Simulation summary

Calculations on TaPd9Ga2 (space group P4/mmm) with r2SCAN yield an enthalpy of formation of -0.5 eV per atom. With r2SCAN, we obtain for Fe13Ge3 (space group Pm-3m) an enthalpy of formation of 0.0 eV per atom. With r2SCAN, we obtain for CsCl-type ScSb an enthalpy of formation of -0.7 eV per atom. As measured, ScSb (Fm-3m) has a formation enthalpy of -224 kJ/mol, or -1.161 eV/atom (298 K, direct synthesis calorimetry). Calculations on Sr7Mg16CdO24 (space group Fmm2) with r2SCAN yield an enthalpy of formation of -2.8 eV per atom. Calculations on CdZnSi2As4 (space group I-4) with r2SCAN yield an enthalpy of formation of -0.2 eV per atom. Calculations on Ba3SiS5 (space group Pnma) with r2SCAN yield an enthalpy of formation of -2.0 eV per atom. With HSE06, we obtain for Hf7TiO16 (space group P1) an enthalpy of formation of -3.5 eV per atom. With r²SCAN+rVV10, we obtain for Tl2SnSb2Te6 (space group P-31m) an enthalpy of formation of -0.2 eV per atom. Calculations on TaMo (space group Cmmm) with r2SCAN yield an enthalpy of formation of -0.1 eV per atom. Calculations on Y3ThP4 (space group Cmmm) with r²SCAN+rVV10 yield an enthalpy of formation of -1.9 eV per atom. With r²SCANh, we obtain for La3BiSe6 (space group Pnnm) an enthalpy of formation of -1.9 eV per atom. With PBE0, we obtain for wolframite InNbO4 an enthalpy of formation of -2.4 eV per atom. Calculations on Pd3P2S8 (space group P-3m1) with HSE06+D3 yield an enthalpy of formation of -0.4 eV per atom. Calculations on TaNbS4 (space group Pm) with r²SCAN+D4 yield an enthalpy of formation of -1.2 eV per atom. With r2SCAN, we obtain for Ti5Co6Al (space group Immm) an enthalpy of formation of -0.5 eV per atom. Calculations on orthorhombic KNbO3 with HSE06 yield an enthalpy of formation of -2.6 eV per atom. Experiment gives KNbO3 (Amm2) a formation enthalpy of -1336 kJ/mol (orthorhombic perovskite, powder, 298 K, oxide melt solution calorimetry with thermochemical cycle). With r2SCAN, we obtain for SrGa2 (space group P6/mmm) an enthalpy of formation of -0.6 eV per atom. Calculations on FeV2Se4 (space group C2/m) with r2SCAN yield an enthalpy of formation of -0.8 eV per atom. With r2SCAN, we obtain for Ti4AlSi7 (space group Pmm2) an enthalpy of formation of -0.6 eV per atom. Calculations on SmGa2 (space group P6/mmm) with r²SCAN+rVV10 yield an enthalpy of formation of -0.8 eV per atom. Measurements on it find a formation enthalpy of -221.1 kJ/mol, or -0.7638 eV/atom (high-temperature direct synthesis calorimetry). Calculations on CuNi2O4 (space group Fd-3m) with r2SCAN yield an enthalpy of formation of -1.0 eV per atom. With r2SCAN, we obtain for Sc2CuSi (space group P21/m) an enthalpy of formation of -0.5 eV per atom. With r2SCAN, we obtain for Sr7Mg16CrO24 (space group Cm) an enthalpy of formation of -2.8 eV per atom. With HSE06, we obtain for Sm2C2Te (space group C2/c) an enthalpy of formation of -0.9 eV per atom.